Calculated properties

In the lab, PtS2 (P-3m1) shows a volume of 18.26 Å³/atom (diffraction).
Q: What does LDA give for 1T-platinum disulfide (remark: doubtful: it relaxed to a cell whose proportions differ from the given one's by over 8%)?
A: The volume is 16.5 Å³ per atom.

Task: estimate the rev-vdW-DF2 result for LiH2I (space group P21/m) (+1.5% biaxial strain in the (001) plane).
Answer: volume 20.3 Å³ per atom

Measurements on C6H6O7 (P212121) at ambient pressure find a volume of 9.64 Å³/atom (292 K, diffraction).
Task: estimate the r2SCAN+D3(BJ) result for orthorhombic C₆H₆O₇ (space group P2₁2₁2₁, orthorhombic) (at 1 GPa).
Answer: volume 8.8 Å³ per atom

Task: estimate the PBEsol result for cubic CrRb₃Te₄ (space group I4̄3m, cubic) (-1% biaxial strain in the (001) plane).
Answer: volume 38.8 Å³ per atom

Task: estimate the r2SCAN+rVV10 result for CoNi3GeSi3 (space group R3) (-1.5% biaxial strain in the (0001) plane).
Answer: volume 11.0 Å³ per atom

Q: What does LDA give for cubic Nb₆NiPt (space group Pm3̄, cubic)?
A: The volume is 16.1 Å³ per atom.

Experimentally, unstrained RhIn (Pm-3m) has a volume of 16.32 Å³/atom (diffraction).
Q: What does MS-B86bl give for CsCl-type RhIn (space group Pm-3m) (+1.5% uniaxial strain along [111])?
A: The volume is 16.6 Å³ per atom.

In experiments on RuTa (P4/mmm), the volume is 15.37 Å³/atom (diffraction).
Task: estimate the MS-B86bl result for tetragonal RuTa.
Answer: volume 15.6 Å³ per atom

Q: What does r2SCAN give for tetragonal CoGe₄Hf₄Ni₃ (space group I4̄2m, tetragonal)?
A: The volume is 15.2 Å³ per atom.

Q: What does PET-OMat-S (machine-learned potential) give for tetragonal Cl₄I₂K₂S (space group I4/mmm, tetragonal)?
A: The volume is 32.4 Å³ per atom.

Q: What does r2SCAN+D3(BJ) give for cubic methane (CH₄) (space group I4̄3m, cubic) (at 0.5 GPa) (remark: doubtful: two programs disagree under rVV10)?
A: The volume is 8.4 Å³ per atom.

Q: What does rVV10 give for In7GaSe5S3 (space group P3m1) (at 1.5 GPa)?
A: The volume is 27.6 Å³ per atom.

Task: estimate the SevenNet-l3i5 (machine-learned potential) result for cubic Fe₉Se₈ (space group Fm3̄m, cubic).
Answer: volume 18.3 Å³ per atom

Q: What does PBEsol give for rhombohedral C₅CrMo₂Zr₂ (space group R3m, rhombohedral)?
A: The volume is 10.7 Å³ per atom.

Q: What does r2SCAN give for rhombohedral Al₉MoNiTa (space group R3, rhombohedral) (at 20 GPa)?
A: The volume is 13.3 Å³ per atom.

Q: What does rVV10 give for tetragonal CrCu₂Fe₅ (space group I4/mmm, tetragonal) (remark: doubtful)?
A: The volume is 11.5 Å³ per atom.

Q: What does MACE-MPA-0 (machine-learned potential) give for monoclinic Al₂Cu₂HgS₅ (space group Cc, monoclinic)?
A: The volume is 20.7 Å³ per atom.

Task: estimate the PET-OMAD-S (machine-learned potential) result for Ti3MoAl2 (space group P-3m1) (-0.75% uniaxial strain along [0001]).
Answer: volume 15.5 Å³ per atom

Task: estimate the PBEsol result for orthorhombic Ga₃InP₂Sb₂ (space group Cmm2, orthorhombic) (P1 order).
Answer: volume 25.4 Å³ per atom

Task: estimate the EAM (force field) result for orthorhombic Au₃Mo (space group Pmmn, orthorhombic).
Answer: volume 17.3 Å³ per atom

Q: What does PBEsol give for rhombohedral CuIn₄SSb₄ (space group R3m, rhombohedral)?
A: The volume is 30.8 Å³ per atom.

Task: estimate the B3PW91 result for tetragonal Ba₂HfO₄ (space group I4/mmm, tetragonal).
Answer: volume 16.6 Å³ per atom

Task: estimate the rigid-ion Morse (force field) result for rhombohedral BaO₆SrZr₂ (space group R3m, rhombohedral) (at 15 GPa).
Answer: volume 13.6 Å³ per atom

Measurements on unstrained Na2NiO2 (Cmc21) find a volume of 11.84 Å³/atom (diffraction).
Task: estimate the PBEsol result for orthorhombic Na₂NiO₂ (space group Immm, orthorhombic) (-1% biaxial strain in the (100) plane).
Answer: volume 12.0 Å³ per atom

Experiment gives C2H8N2 (P21/c) at ambient pressure a volume of 6.74 Å³/atom (296 K, diffraction).
Task: estimate the rVV10 result for monoclinic C₂H₈N₂ (space group P2₁/c, monoclinic) (at 3 GPa).
Answer: volume 6.1 Å³ per atom

Q: What does PET-OMat-S (machine-learned potential) give for orthorhombic CuNa₂S₄Sb (space group Pmm2, orthorhombic)?
A: The volume is 25.8 Å³ per atom.

Task: estimate the HSE06 result for SrMg2Pt (space group Cmcm).
Answer: volume 25.1 Å³ per atom

Q: What does r2SCAN give for monoclinic HfNTi₄ (space group C2/c, monoclinic) (+1.2% biaxial strain in the (010) plane)?
A: The volume is 16.0 Å³ per atom.

Task: estimate the PET-OMat-S+D3(BJ) (machine-learned potential) result for CH3Br (space group P21/c).
Answer: volume 13.7 Å³ per atom

Task: estimate the PET-OMAD-S+D3(BJ) (machine-learned potential) result for orthorhombic BeS₃TeZn₃ (space group Amm2, orthorhombic).
Answer: volume 19.2 Å³ per atom

Q: What does HSE06 give for tetragonal Pd₂W₃ (space group I4/mmm, tetragonal) (+1% biaxial strain in the (110) plane)?
A: The volume is 15.2 Å³ per atom.

Q: What does MS-PBEl give for HfZr7C4P (space group R3m)?
A: The volume is 17.2 Å³ per atom.